DFT results

1. IrPtSi2(100) surface in Pmn21, 3.5 Å thick: PBEsol work function 4.72 eV
2. In3Al2As2Sb3 in Imm2: SevenNet-l3i5 (machine-learned potential) E_form -0.20 eV per atom
3. Janus SnSSe in P3m1: r2SCAN (remark: doubtful: it includes the strain energy of another functional's geometry) E_form -0.43 eV per atom
4. Hf4ZrN5 in I4/mmm: LDA near-Fermi-level density of states (DOS, window half-width ≈ 0.4 eV) 0.297 states/eV per atom
5. Fe3Pt3SbAs2 in P-62m: PBE magnetic moment 0.90 μB per atom
6. Mg2H2O3 in P-3m1, isolated sheet, 1L: PBE0@PBE calculated smallest direct gap 4.942 eV
7. rock-salt InP in Fm-3m, (110) surface, 9.7 Å film: PBEsol work function 4.67 eV [experimental value: InP (F-43m): work function 4.65 eV ((110) face)]
8. TiTaAlC(11-20) surface in P-3m1, 7.7 Å thick: PBE work function 3.54 eV
9. D022 VAl3, In-on-Al substitution (In_Al) (site 1 of 2), substitution level 1/27: PBE near-Fermi-level density of states (DOS, window half-width ≈ 0.4 eV) 0.304 states/eV per atom
10. TaWMo2Se8 in Pmm2: GFN1-xTB (tight binding) near-Fermi-level density of states (DOS, window half-width ≈ 0.4 eV) 0.294 states/eV per atom
11. WMoS2Se2 in Cm, isolated sheet, 1L: PBE+D3(BJ) hole eff. mass (directional harmonic avg.) 0.568 m0
12. pyrargyrite Ag3SbS3 in R3c, Pb-on-Sb substitution (Pb_Sb), substitution level 1/4: SevenNet-l3i5+D3(BJ) (machine-learned potential) ΔE_sub -0.21 eV
13. Al4Se3S in P3m1, neutral Al monovacancy (V_Al) (site 3 of 4), cell size N_atoms = 32: HSE06 (remark: doubtful) M_tot per cell 0.500 μ_B, maximum atom-resolved spin moment 0.025 μ_B
14. CoPdTe4 in P2/m, neutral Pd monovacancy (V_Pd), 24-atom cell, μi = μi(pure element): RPBE (remark: doubtful: it includes the strain energy of another functional's geometry) E_f 1.10 eV
15. Bi2Cl5F in I4/mmm: PBE hole eff. mass (directional harmonic avg.) 0.125 m0
16. BaB2S4 in Cc, neutral native B interstitial (B_i), cell size N_atoms = 28: HSE06@PBE calculated highest occupied to lowest unoccupied eigenvalue gap 1.414 eV, M_tot per cell 1 μ_B, maximum atom-resolved spin moment 0.109 μ_B
17. InBiGaAlSb4(100) surface in I-4, 15.9 Å thick: PBEsol (remark: doubtful: the cell's symmetry or starting geometry may have kept it from a lower structure) E_surf 0.33 J m-2
18. L10 AuAg(110) surface, 6.2 Å thick: PET-OMat-S (machine-learned potential) E_surf 0.86 J m-2
19. ScAl7N8 in Pm: PBEsol0 calculated largest energy gap near the Fermi level 5.812 eV, calculated highest occupied to lowest unoccupied eigenvalue gap 5.812 eV
20. LiMnNbO4 in P4322, N-on-O substitution (N_O) (site 1 of 2), substitution level 1/16: HSE06 (remark: doubtful) calculated largest energy gap near the Fermi level 1.299 eV
21. Al4ZrTiO10 in Amm2: rigid-ion Morse (force field) (remark: doubtful: the cell and its end members may not have kept one structure) alloy formation enthalpy from the Cmcm parent compounds Al2TiO5 and Al2ZrO5 13.19 meV per atom
22. antiferrodistortive SrTiO3(100) surface, 8.3 Å thick: PBE+U valence band maximum below the vacuum level 5.79 eV [experimental value: SrTiO3 (cubic perovskite, Pm-3m): ionisation energy 7.5 eV ((001) face, photoelectron spectroscopy)]
23. Li8SiGeO8 in Amm2: PBE E_form -2.20 eV per atom
24. TaSiC2 in P3m1, As-on-C substitution (As_C) (next to 3 Si and 1 Ta), 25% As doping: PBE near-Fermi-level density of states (DOS, window half-width ≈ 0.4 eV) 0.324 states/eV per atom